Sr3Ir in Cmcm by DFT-r2SCAN → transport spin polarisation Pt (negative for minority spin) 0.00 %, minimum plasma energy ħω_p over all directions 2.11 eV, max. eigenvalue of the ωp tensor 2.92 eV, ρ × λ 30.3 10⁻¹⁶ Ω m², ρλ along the best axis 23.5 10⁻¹⁶ Ω m², ρλ along the worst axis 44.0 10⁻¹⁶ Ω m²
trigonal CaIr2P2 in P3221 by r²SCAN+rVV10 → ΔEf -1.01 eV/atom
monoclinic Ag2ZnGeS4 in Pc by DFT-HSE06 → calculated direct gap Eg^dir 2.30 eV, theoretical density 4.57 g/cm3, energy above the convex hull of competing phases -20 meV per atom; vs lab value: Ag2ZnGeS4 (tetragonal): density 4.6799 g/cm³ (calculated from X-ray lattice parameters); Ag2ZnGeS4 (tetragonal, I-42m): band gap 2.5 eV
monoclinic Mg2ZnTe3 in Cc by r²SCAN+rVV10 → calculated direct gap Eg^dir 2.58 eV
orthorhombic Sr2GeN2 in Cmce by r²SCAN, quasi-harmonic to first order → direction-averaged linear expansion coefficient αL(300 K) computed with the r2SCAN functional 13.1 ppm/K, average linear thermal expansion coefficient from 300 to 1000 K calculated with r2SCAN 13.97 ppm/K, Grüneisen γ (300 K, r²SCAN) 1.34, (∂P/∂T)_V at room temperature (r2SCAN) 2.55 MPa/K
tetragonal Na5Nd4Si4O16F in I-4 by at 0 K, r²SCAN+rVV10 → largest clamped electro-optic coefficient 0.30 pm/V, maximum clamped electro-optic figure of merit n³r 1.54 pm/V, maximum clamped electro-optic figure of merit n³r/ε (ε along the field) 0.12 pm/V
orthorhombic Sc3ZnC in Imma by phonons alone in r²SCAN, at 300 K → electron MFP at room temperature (r²SCAN, incl. SOC correction if any) 1.6 nm, phonon-limited electrical resistivity at room temperature (r2SCAN, including any spin-orbit correction) 182.86 μΩ·cm
Cr2TiO5 in Cmcm by r²SCAN+U → ΔEf -2.68 eV/atom
triclinic Li4Mn3Fe3Sb2O16 in P1 by r²SCAN+U → ΔEf -1.95 eV/atom
orthorhombic Hf3N4 in Cmcm by DFT-r2SCAN → V/N 11.9 Å³ per atom; vs lab value: Hf3N4 (I-43d): volume 10.75 Å³/atom (diffraction)
HfMoO4 in C2/m, temperature: 600 by DFT-r2SCAN → 4ph scattering rate Γ_4ph normalised by the total rate for heat-carrying modes at 600 K (BTE with r2SCAN force constants) 9.0 %, mean free path above which phonons carry half of the heat at 600 K (Boltzmann transport, r²SCAN) 12.0 nm
tetragonal Mg4ZnSe5 in I-4 by r²SCAN+rVV10 → V/N 25.3 Å³ per atom
post-perovskite NaIrO3 by Ziman's formula (on r²SCAN's electron-phonon coupling, with PBEsol's spin-orbit correction) → d ln ρe-ph/dT at room temperature (r2SCAN, SOC-corrected where applicable) 0.482 % per K
orthorhombic Zr3SiO in Cmcm by phonons alone in r²SCAN, at 300 K → electron MFP at room temperature (r²SCAN, incl. SOC correction if any) 8.4 nm, electron-phonon resistivity ρe-ph at room temperature 33.82 μΩ·cm
Rb2Te3 in Pnma, (011) surface by DFT-r2SCAN → VBM depth below vacuum 3.73 eV
trigonal Ba4Nb2O9 in P-3c1 by DFT-r2SCAN → net spin moment 0.00 Bohr magnetons per atom